Simulation summary

formula	symmetry	system	lab value	method	mean atomic volume [Å³ per atom]
orthorhombic SnCd2Se2S2	Fmm2	-	-	r²SCAN	28.4
orthorhombic AlB2N3	Imm2	at p = 4 GPa	-	rSCAN	7.1
trigonal In4SnTe7	P-3m1	-	-	r²SCAN+rVV10	31.3
LaYMo2B2N2	P4mm	-	-	PET-OMat-S (machine-learned potential)	14.0
monoclinic ZnCd2SeTeS	Cc	-	-	PBEsol+D3(BJ)	25.6
rhombohedral MoTa4	R-3m	-	-	r²SCAN+rVV10	17.3
hexagonal PdIr	P-6m2	-	-	PET-OMat-S (machine-learned potential)	14.8
rhombohedral BiAlCdSe	R3m	-	-	r²SCAN	30.4
tetragonal InAg3	I4/mmm	-	InAg3 (Pm-3m): volume 17.79 Å³/atom (diffraction)	AM05	17.8
Al2InGaAsSb3	Amm2	-	-	vdW-DF2	32.5
monoclinic NiV	P21/m	-	-	SevenNet-l3i5 (machine-learned potential)	11.8
Ti2Mo2CN3	Imm2	-	-	r²SCAN	9.9